- PdPt2Ca4 (R-3m, #166): HISS+SOC mean atomic volume 24 Å3/atom
- strontium sulfite (P21/m, #11): GGA-PBEsol mean atomic volume 14 Å3/atom
- CaTlTeI (R3m): rVV10 mean atomic volume 38 Å3/atom
- AuKBr3 (C2/m, #12): PET-OMat-S+D3(BJ) (machine-learned potential) mean atomic volume 32 Å3/atom
- In3AuCo (P3m1, #156): PET-OMat-S (machine-learned potential) mean atomic volume 20 Å3/atom
- AlMn2 (Fmmm, #69): MACE-MPA-0 (machine-learned potential) mean atomic volume 12 Å3/atom
- ε-InAu3: PET-OMat-S (machine-learned potential) mean atomic volume 19 Å3/atom; vs measured: volume 17.98 Å³/atom (diffraction)
- NiCoFe (P4/mmm, #123): MEAM (force field) mean atomic volume 11 Å3/atom
- Ag3Zn3Al (P63/m): r²SCAN mean atomic volume 16 Å3/atom
- Cu2Bi2HfO4SeS (Cmcm): r²SCAN mean atomic volume 15 Å3/atom
- Si2GeSn (P2/m, #10): r²SCAN mean atomic volume 24 Å3/atom
- ZrTiHfS3Se3 (R3, #146): rev-vdW-DF2 mean atomic volume 22 Å3/atom
- Na2ZnSnS4 (I-42m): GGA-PBEsol mean atomic volume 24 Å3/atom
- Hg4CdSe2Te3 (Cm, #8): Stillinger-Weber (force field) mean atomic volume 31 Å3/atom
- Co2Pt5Ni3 (C2/m): r²SCAN mean atomic volume 13 Å3/atom
- Ti5Ru4Al (P4/mmm): r²SCAN mean atomic volume 15 Å3/atom
- RbAgHgTe2 (C2/m): PET-OMAD-S (machine-learned potential) mean atomic volume 34 Å3/atom
- Li4CaBi2 (C2/m): GGA-PBEsol mean atomic volume 23 Å3/atom
- dibarium silicide (Pnma, #62): r²SCAN mean atomic volume 39 Å3/atom
- Ag2Co8Nb5Ti (P2/m, #10): r²SCAN (remark: doubtful) mean atomic volume 14 Å3/atom
- In2Cu2TeS3 (C2, #5): r²SCAN mean atomic volume 23 Å3/atom
- PtTiSi2 (Pmn21, #31): PET-OMat-S (machine-learned potential) mean atomic volume 15 Å3/atom
- CuCoPtTi (P21/m, #11): r²SCAN mean atomic volume 13 Å3/atom
- PtTi2Cu8 (C2/m, #12): EAM (force field) mean atomic volume 13 Å3/atom
- Hg2ZnAu2Y2 (Cm, #8): HSE12 mean atomic volume 22 Å3/atom
- Ti3KO6 (P21/m, #11): r²SCAN mean atomic volume 12 Å3/atom
- Ta3NbW5 (Imm2): HSE mean atomic volume 17 Å3/atom
- Pt2PdGe (C2/m): GGA-PBEsol mean atomic volume 15 Å3/atom
- LaCd3MgSr3 (I4/mmm, #139): GGA-PBEsol mean atomic volume 31 Å3/atom
- SnGaMg4 (P4/mmm, #123): GGA-PBEsol mean atomic volume 24 Å3/atom
- W3Mo5Ta (Imm2, #44): SevenNet-0 (machine-learned potential) mean atomic volume 16 Å3/atom
- TaCs3O4 (I-42m, #121): GGA-PBEsol mean atomic volume 27 Å3/atom